DFT results

chalcopyrite zinc tin arsenide / GGA-PBE / lattice parameter a: 5.938 angstrom / c-axis length: 11.919 angstrom [lab value: a = 5.851, c = 11.704 Å (chalcopyrite, 298 K)]
tetragonal barium titanate (P4mm) / HSE06+D3 / G (polycrystalline average): 99.9 GPa / tensile modulus (isotropic): 245 GPa / isotropic transverse contraction ratio: 0.225 / elastic stiffness constant C11: 330 GPa / elastic stiffness constant C12: 113 GPa / elastic stiffness constant C13: 95.1 GPa [lab value: shear modulus = 67 GPa (tetragonal, 293 K, polycrystal average from single-crystal data), Young's modulus = 118 GPa (ceramic), Poisson's ratio = 0.31 (ceramic, density 5.5 g/cm3), C11 = 222 GPa (tetragonal, single crystal, 296 K), C12 = 107 GPa (tetragonal, single crystal, 298 K, constant electric field), C13 = 111 GPa]
cesium hexafluorohafnate (P3̄m1) / r²SCAN (remark: the highest of several in any direction) / longitudinal optical phonon frequency at the Γ point: 532 1/cm
BaSnS₂ (P2₁/c) / BLYP (remark: it relaxed far from the starting structure) / lattice parameter a: 6.390 angstrom / b: 13.045 angstrom / c-axis length: 6.464 angstrom / unit-cell angle β: 91.14 degrees [lab value: a = 6.092, b = 12.162, c = 6.246 Å (monoclinic, P21/c setting, powder XRD, on the paper's own axes)]
FeSi-type PtAl / rev-vdW-DF2 / E_f: -1.05 eV/atom [lab value: formation enthalpy = -199.9 kJ/mol (quoted from the de Boer and Pretorius compilations)]
Tl₂TeI₆ (P2₁/c), r2SCAN+rVV10 optimized structure / evGW0 / calculated smallest valence-to-conduction band separation at the same k-point: 2.70 eV [lab value: optical gap = 1.47 eV (optical)]
EuCdGeS4 (Ama2) / r²SCAN / lattice parameter a: 10.247 angstrom / b: 10.164 angstrom / c-axis length: 6.470 angstrom
rock salt strontium selenide / r2SCAN+D3 (remark: without LO-TO splitting) / highest Γ-point phonon frequency: 140 1/cm [lab value: zone-centre TO phonon = 141 cm⁻¹]
cubic perovskite potassium magnesium fluoride / PBE0 / G (polycrystalline average): 47.6 GPa / tensile modulus (isotropic): 117 GPa / isotropic transverse contraction ratio: 0.232 / elastic stiffness constant C11: 136 GPa / elastic stiffness constant C12: 41.7 GPa / elastic stiffness constant C13: 41.7 GPa [lab value: shear modulus = 47 GPa (cubic perovskite), Poisson's ratio = 0.233 (cubic perovskite, 293 K, Hill average of single-crystal elastic constants, ultrasonic pulse), C11 = 138 GPa, C12 = 44.1 GPa (298 K, ultrasonic pulse superposition)]
zircon-type yttrium orthovanadate, r²SCAN-relaxed geometry / r2SCAN with independent particles and HSE06's gap / ion-clamped dielectric constant: 4.10
pyrochlore ytterbium titanate / B3LYP / elastic stiffness constant C33: 367 GPa / elastic stiffness constant C44: 98.8 GPa / elastic stiffness constant C66: 98.8 GPa
rock salt silver chloride (Fm3̄m) / r2SCAN+D4 / lattice parameter a: 5.515 angstrom [lab value: a = 5.549 Å (chlorargyrite, rock salt, 299 K, X-ray diffraction)]
titanite (calcium titanium silicate) (C2/c) / r2SCAN+rVV10 / cohesive energy per atom: 6.65 eV/atom
scheelite-type NaIO4 (I41/a) / DFT-LDA / mean atomic volume: 12.8 Å³/atom [lab value: volume = 14.18 Å³/atom (diffraction)]
o-Fe₇C₃ (Pnma) / r2SCANh / mean atomic volume: 9.3 Å³/atom [lab value: volume = 9.31 Å³/atom (diffraction)]
BaV₂O₆·H₂O (P2₁2₁2₁), r²SCAN-relaxed geometry / HSE / calculated bandgap: 4.74 eV